Calculated properties

tetragonal CuWBa2O6 (I4/mmm), biaxially strained by +1% in the (001) plane by BEEF-vdW -> density of electronic states g(E) within roughly 0.2 eV on either side of the Fermi level 0.145 states/eV per atom, spin polarization ratio near the Fermi energy -54.37 %, max. atomic spin moment m_s 0.618 μB
cubic CuInSb (F-43m) by WC -> density of electronic states g(E) within roughly 0.2 eV on either side of the Fermi level 0.435 states/eV per atom
orthorhombic TlFe2O3 (Cmcm) by GGA-PBEsol -> density of electronic states g(E) within roughly 0.4 eV on either side of the Fermi level 0.599 states/eV per atom, spin polarization ratio near the Fermi energy -95.35 %, max. atomic spin moment m_s 2.280 μB
monoclinic RhIrMn3Te8 (Cm), P = 4 GPa by HSE (remark: doubtful: it relaxed to a cell whose proportions differ from the given one's by over 8%) -> V/N 24.2 Å³ per atom
CrMoIr2 (P2/m), on the lattice of CrFeIr2 by r²SCAN -> optical reflectance for 589 nm light 60.43 %, index of refraction n for 589 nm light 5.140, k at 589 nm 3.775, index of refraction n for 193 nm light 1.389, k at 193 nm 3.095
monoclinic Li2UBa2S5 (C2/m) by optB88-vdW+U+SOC -> directional harmonic mean hole mass ⟨1/m_h*⟩⁻¹ 0.576 m_e, max. atomic spin moment m_s 1.697 μB, maximum on-site orbital magnetic moment (absolute value) 2.639 μB
orthorhombic IrTaSi (Pnma) by r²SCAN+SOC -> ΔE_f -0.87 eV atom⁻¹
orthorhombic TiMnAgS4 (Imma), biaxially strained by -1.5% in the (001) plane by r²SCAN -> longest Mn bond length in the first coordination shell 2.668 Å, (001) out-of-plane strain 2.401 %
cubic GaTaF3 (Pm-3m) by HSE (remark: doubtful: a missing or small moment may come from starting with too little spin, or none) -> calculated energy gap 0.00 eV
trigonal HfTa2S4Te2 (P3m1) by r²SCAN+D3(BJ) -> density of electronic states g(E) within roughly 0.2 eV on either side of the Fermi level 0.849 states/eV per atom
BN (F-43m) by GGA-PBEsol -> ΔE_f -1.39 eV atom⁻¹ [measured: formation enthalpy = -266.9 kJ/mol (powder, 298.15 K, fluorine bomb calorimetry)]
trigonal InSiS3 (P-31m), +2% [1-100] uniaxial strain by MACE-MPA-0+D3(BJ) (machine-learned potential) -> V/N 21.8 Å³ per atom